{"compound": "ZrRhGa", "space_group": "P-62m", "method": "PBEsol", "energy of formation [eV per atom]": -0.86}
{"compound": "alpha-CF4", "space_group": "C2/c", "system": "at 4 GPa", "method": "r²SCAN+D4", "mean electron mass [electron masses]": 0.65}
{"compound": "orthorhombic BaSi2", "space_group": "Pnma", "system": "at 2 gigapascals", "method": "r2SCAN", "volume [Å³ per atom]": 28.0, "measured": "BaSi2 (Pnma) at ambient pressure: volume = 29.03 Å³/atom (diffraction)"}
{"compound": "AuCuIn2Sn4", "space_group": "P3m1", "method": "BEEF-vdW", "remark": "doubtful", "density of states within about 0.2 eV of the Fermi level [states/eV per atom]": 0.431}
{"compound": "HgAg4", "space_group": "Immm", "method": "HSE12", "density of states within about 0.2 eV of the Fermi level [states/eV per atom]": 0.225}
{"compound": "Sn3Si3N8", "space_group": "C2", "system": "+1.5% uniaxial strain along [001], other dimensions held", "method": "PBEsol", "calculated band gap [eV]": 1.18}
{"compound": "BaGa2Al2O7", "space_group": "R32", "method": "HSE06", "mean electron mass [electron masses]": 0.47}
{"compound": "Ge7C", "space_group": "P-43m", "method": "r2SCAN", "volume [Å³ per atom]": 19.8}
{"compound": "NaCaIrH6", "space_group": "P42/mmc", "method": "PBEsol", "bulk modulus [GPa]": 46}
{"compound": "TiNb4", "space_group": "C2/m", "method": "PBEsol", "bulk modulus [GPa]": 168}
{"compound": "Pb2KCuS2F2", "space_group": "P-4m2", "method": "r2SCAN", "mean electron mass [electron masses]": 0.53}
{"compound": "CsAsO2", "space_group": "P3121", "method": "PBEsol", "remark": "without LO-TO splitting", "top optical phonon [cm⁻¹]": 793}
{"compound": "Pb2ZnO2Cl2", "space_group": "C2/m", "system": "+1.5% biaxial strain in the (001) plane", "method": "r²SCAN+rVV10", "energy relative to the unstrained cell [meV/atom]": 2.838, "mean in-plane stress, positive in tension [GPa]": 1.603}
{"compound": "Ir2PtNiSi4", "space_group": "Amm2", "method": "PBEsol", "energy of formation [eV per atom]": -0.62}
{"compound": "NbCo3", "space_group": "I4/mmm", "system": "at 6 gigapascals", "method": "optPBE-vdW", "orbital moment of the most magnetic element [μB]": 0.027}
{"compound": "HfZr3GeO10", "space_group": "R3m", "method": "SevenNet-0 (machine-learned potential)", "remark": "without LO-TO splitting", "top optical phonon [cm⁻¹]": 612}